Calculated properties

When NbWAl₆ (No. 65) is calculated with PET-OMat-S (machine-learned potential), the bulk elastic modulus is 132 GPa.
We ran r2SCAN on TiMoN₂ (No. 187) and found that its D(E) averaged from about 0.2 eV below to about 0.2 eV above EF is 0.272 states/eV per atom, its Fermi velocity averaged over the Fermi surface is 2.213 10⁵ m/s, its VRH shear modulus G is 226.2 GPa, its aggregate Young's modulus Y (VRH) is 550.6 GPa, its elastic stiffness constant C11 is 614.5 GPa and its elastic stiffness constant C12 is 198.6 GPa.
We ran revTPSS on AlAs (aluminum arsenide) and found that its average volume per atom is 23.0 Å³ per atom. Experiment gives AlAs (F-43m) a volume of 22.67 Å³/atom (diffraction).
When B2 RuGa is calculated with PET-OMAD-S (machine-learned potential), the bulk elastic modulus is 206 GPa.
We ran r2SCAN on RhIrAgCu (No. 156) and found that its wavenumber of the lowest-lying optical phonon at the Brillouin zone centre (negative if imaginary) is 54.15 1/cm.
When InGa₂N₃ (No. 156) (lattice fixed to that of InAl₂N₃) is calculated with HSE06, the calculated energy gap is 1.79 eV.
We ran PBEsol on HfMoSi (No. 156) (remark: without LO-TO splitting) and found that its top zone-centre optical mode is 427 1/cm.
We ran PET-OMAD-S (machine-learned potential) on ordered Cs₀.₅Rb₁.₅PdC₂ (No. 8) and found that its formation energy from the elements is 0.08 eV atom⁻¹.
When rocksalt lithium chloride (No. 225) is calculated with PBE, the bulk elastic modulus is 32 GPa. As measured, LiCl (Fm-3m) has a bulk modulus of 35.4 GPa (4.2 K).
We ran PBEsol on TiHfCN (P3m1) and found that its D(E) averaged from about 0.2 eV below to about 0.2 eV above EF is 0.397 states/eV per atom, its Fermi velocity averaged over the Fermi surface is 4.074 10⁵ m/s, its VRH shear modulus G is 153.8 GPa, its aggregate Young's modulus Y (VRH) is 384.9 GPa, its elastic stiffness constant C11 is 496.9 GPa and its elastic stiffness constant C12 is 151.4 GPa.
When AlBN2 (P-4m2) (+3% shear strain between [001] and [100]) is calculated with PBEsol, the calculated smallest direct gap is 2.967 eV.
We ran PET-OMat-S (machine-learned potential) on W₃Ni (No. 221) and found that its VRH shear modulus G is 62.99 GPa, its aggregate Young's modulus Y (VRH) is 175.9 GPa, its elastic stiffness constant C11 is 300.9 GPa, its elastic stiffness constant C12 is 273.0 GPa, its elastic stiffness constant C44 is 149.6 GPa and its Poisson's ratio (Hill) is 0.396.
We ran PBE on Ti₃Ni₂ (No. 164) and found that its net magnetization is 0.46 μ_B/atom.
When B2 MgAg (pressure: 15 GPa) is calculated with r2SCAN, the total EPC strength λ is 0.163 and the electronic mean free path at T = 300 K is 36.10 nm.
We ran PBEsol on ZnAl2O4 spinel (Fd-3m) and found that its bulk elastic modulus is 203 GPa. In the lab, ZnAl2O4 (Fd-3m) shows a bulk modulus of 204 GPa (spinel, powder, 298 K, isothermal, 3rd-order Birch-Murnaghan fit, K' free, high-pressure X-ray diffraction).
When rutile zinc fluoride (No. 136) is calculated with PET-OMAD-S (machine-learned potential) (remark: without LO-TO splitting), the top zone-centre optical mode is 501 1/cm. In experiments on it, the highest zone-centre phonon is 522 cm⁻¹ (polarized Raman scattering at room temperature).
We ran PBEsol on HSE06 bands + SOC on alpha-magnesium hydride and found that its μn (directional avg., T = 300 K) is 170.3 cm²/(V s), its mobility of electrons within the basal plane at T = 300 K is 162.6 cm²/(V s) and its μn (∥ c, T = 300 K) is 185.8 cm²/(V s).
We ran MEAM (force field) on 2H-silicon carbide (No. 186) (starting prototype: wurtzite) and found that its average volume per atom is 10.3 Å³ per atom. Measurements on SiC (P63mc) find a volume of 10.34 Å³/atom (diffraction).
When Pt₂Si (diplatinum silicide) (No. 139) (ε = +2.25% along [100], all other strain components zero) is calculated with PBE, the D(E) averaged from about 0.2 eV below to about 0.2 eV above EF is 0.277 states/eV per atom, the Fermi velocity averaged over the Fermi surface is 9.724 10⁵ m/s, the strain energy per atom is 7.043 meV/atom and the uniaxial normal stress (compression negative) is 6.192 GPa.
We ran PBEsol on NaNCO (No. 160) (remark: without LO-TO splitting) and found that its top zone-centre optical mode is 2282 1/cm.
We ran PBE on Al (aluminum) and found that its D(E) averaged from about 0.2 eV below to about 0.2 eV above EF is 0.409 states/eV per atom, its Fermi velocity averaged over the Fermi surface is 14.19 10⁵ m/s, its unscreened plasma energy averaged over polarisation directions is 12.49 eV and its product of resistivity and electron mean free path, averaged over directions is 4.989 10⁻¹⁶ Ω m². As measured, it has a plasma energy of 12.5 eV (298 K, intraband Drude strength, optical) and a product of resistivity and mean free path of 7.6 10⁻¹⁶ Ω m² (single crystal, by Fuchs' model, residual resistivity against thickness).
When Zr₂Ag (No. 139) (biaxial ε∥ = -0.75%, (001) plane) is calculated with PBEsol (remark: without LO-TO splitting), the top zone-centre optical mode is 201 1/cm.
When AlB2-type TiB2 (P6/mmm) is calculated with r2SCAN, the phonon resistivity ρph perpendicular to c at T = 300 K is 6.397 uOhm cm, the 300 K lattice-scattering resistivity along c is 8.086 uOhm cm, the total EPC strength λ is 0.126 and the electronic mean free path at T = 300 K is 37.46 nm. In the lab, it shows a resistivity of 6.6 μΩ cm (single crystal, 298 K) and a resistivity of 6.5 μΩ cm (single crystal, along c, 293 K).
We ran PBEsol on HfO₂ (hafnium oxide) (No. 141) (lattice fixed to that of TiO₂) and found that its wavenumber of the lowest-lying optical phonon at the Brillouin zone centre (negative if imaginary) is -177.3 1/cm, its orientationally averaged electronic relative permittivity εr,∞ is 4.275 and its direction-averaged n(0) is 2.067. When unstrained HfO2 (phase not stated) is measured, the electronic permittivity is 4 (refractive index squared) and the refractive index is 1.95 (infrared).
When RuCuAl4 (I422) is calculated with PBEsol, the lattice constant a is 5.941 Å, the c is 5.119 Å, the D_calc is 5.009 g/cm³ and the mean distance to the closest neighbouring atom is 2.542 Å.
When W₂RuCu (No. 139) is calculated with PBEsol, the elastic stiffness constant C13 is 224.5 GPa, the elastic stiffness constant C33 is 412.1 GPa, the elastic stiffness constant C44 is 150.3 GPa, the unscreened plasma energy averaged over polarisation directions is 5.149 eV, the unscreened plasma energy in the basal plane is 5.717 eV and the unscreened plasma frequency along c is 3.763 eV.
We ran PBEsol on CaCN₂ (calcium cyanamide) (No. 166) and found that its D_calc is 2.324 g/cm³, its mean distance to the closest neighbouring atom is 1.538 Å, its lattice constant a is 3.663 Å, its c is 14.78 Å and its Ca-site bond length averaged over the 6 nearest neighbours is 2.446 Å. Experimentally, it has a density of 2.29 g/cm³ (given as specific gravity) and a = 3.68, c = 14.88 Å (F5_1 type).
We ran rev-vdW-DF2 on ordered Si₀.₅Ge₀.₂₅Sn₀.₂₅ (No. 25) (biaxial ε∥ = +1.5%, (001) plane) and found that its strain energy per atom is 3.889 meV/atom and its mean in-plane normal stress in the tension-positive convention is 1.626 GPa.
When AlB₃P₄ (No. 215) is calculated with PBEsol, the vL (polycrystal) is 9.890 km s⁻¹, the transverse sound velocity vt of the polycrystalline aggregate is 6.051 km s⁻¹ and the elastic Debye temperature θD is 831.6 K.
We ran SevenNet-l3i5+D3(BJ) (machine-learned potential) on Janus SnSSe (P3m1) (+3% biaxial strain in the (0001) plane) and found that its average volume per atom is 25.0 Å³ per atom.
We ran MS2 on ordered Cd₀.₂₅Zn₀.₇₅O (No. 215) (remark: doubtful: the gap is so narrow that the bands may be inverted) and found that its hole effective mass (harmonic mean over directions) is 0.199 m_e.
When Mo₃Ru₂Al (No. 123) is calculated with PET-OMat-S (machine-learned potential), the bulk elastic modulus is 227 GPa.